Computed values

We ran r2SCAN+rVV10 on galena (PbS) (Fm-3m) and found that its longitudinal sound speed is 3.72 km/s, its transverse elastic wave velocity is 2.09 km/s and its Debye temperature θ_D is 225 K. When it is measured, the longitudinal speed of sound is 3.45 km/s (300 K, ultrasonic pulse-echo), the transverse speed of sound is 1900 m/s, or 1.9 km/s (300 K, ultrasonic pulse-echo) and the Debye temperature is 227 K (cubic, single crystal).
We ran r2SCAN on Heusler Cu2MnIn and found that its volume is 14.7 A^3/atom. In experiments on it, the volume is 14.80 Å³/atom (diffraction).
We ran RPBE on YGa (Cmcm) and found that its unit-cell edge length a is 4.385 Å, its b lattice parameter is 11.016 Å and its c-axis length is 4.112 Å. In the lab, YGa (Cmcm) shows a = 4.302, b = 10.86, c = 4.073 Å (on the paper's own axes).
When AlB2-type tantalum diboride is calculated with r2SCAN+D4, the longitudinal sound speed is 6.98 km/s, the transverse elastic wave velocity is 4.13 km/s and the Debye temperature θ_D is 652 K. Experimentally, it has a Debye temperature of 545 K.
When B31 rhodium germanide is calculated with LDA, the volume is 14.5 A^3/atom. Experimentally, it has a volume of 15.01 Å³/atom (diffraction).
We ran HSE06+D3 on Re4Si7 (Cm) and found that its computed E_g^dir is 0.59 eV. As measured, ReSi1.75 (alloy, triclinic, P1) has a smallest direct gap of 0.36 eV (298 K, optical measurements).
We ran revTPSS on La4Cu6MnS10 (P-1) and found that its ΔE_f is -1.20 eV atom⁻¹.
When CsYZnSe3 (Cmcm) is calculated with PBE+D3, the volume is 29.4 A^3/atom. Experiment gives CsYZnSe3 (Cmcm) a volume of 29.82 Å³/atom (153 K, diffraction).